DFT results

Task: estimate the SevenNet-0 (machine-learned potential) result for orthorhombic Co2Sc3Hf [Fmm2, #42].
Answer: lowest optical phonon at the zone centre (negative if imaginary) 65.62 cm⁻¹

Task: estimate the DFT (PBEsol) result for monoclinic AuRb2CsC4N4 [Cc, #9] (remark: doubtful: the cell isn't fully relaxed).
Answer: mean electron mass 2.98 m_e

Task: estimate the r2SCAN meta-GGA result for TaAs2 [P4/nmm].
Answer: volume 17.7 Å³/atom

Task: estimate the r2SCAN+D3(BJ)-ATM result for rhombohedral YOBr [R-3m, #166].
Answer: volume 21.0 Å³/atom

Task: estimate the r2SCAN meta-GGA result for orthorhombic AlZrB4 [Pmma, #51] ((2,2) superlattice).
Answer: energy of formation -0.48 eV/atom

Q: What does rev-vdW-DF2 give for tetragonal CuBaGe3 [I4mm, #107]?
A: The density of states within about 0.2 eV of the Fermi level is 0.270 states/eV per atom.

Task: estimate the HSE06 hybrid DFT result for orthorhombic AlK3P2 [Ibam, #72].
Answer: calculated band gap 1.60 eV

Task: estimate the DFT (PBEsol) result for monoclinic Sn2Sb2Te5 [Cm, #8].
Answer: volume 32.3 Å³/atom

Task: estimate the DFT (PBEsol) result for orthorhombic In2La2O2Se3S [Pmc21, #26] (remark: without LO-TO splitting).
Answer: top optical phonon 538 cm-1

Task: estimate the r2SCAN meta-GGA result for cubic Ni4CdSc [F-43m, #216] (uniaxially strained by +1% along [001]).
Answer: lowest optical phonon at the zone centre (negative if imaginary) 133.2 cm⁻¹

Q: What does DFT (PBEsol) give for K4SeSO6 [P3m1] (-3% biaxial strain in the (0001) plane) (remark: without LO-TO splitting)?
A: The top optical phonon is 952 cm-1.

Q: What does SCAN+rVV10 give for D022 Pt3V [I4/mmm, #139]?
A: The volume is 14.2 Å³/atom.
Measurements on it find a volume of 14.58 Å³/atom (diffraction).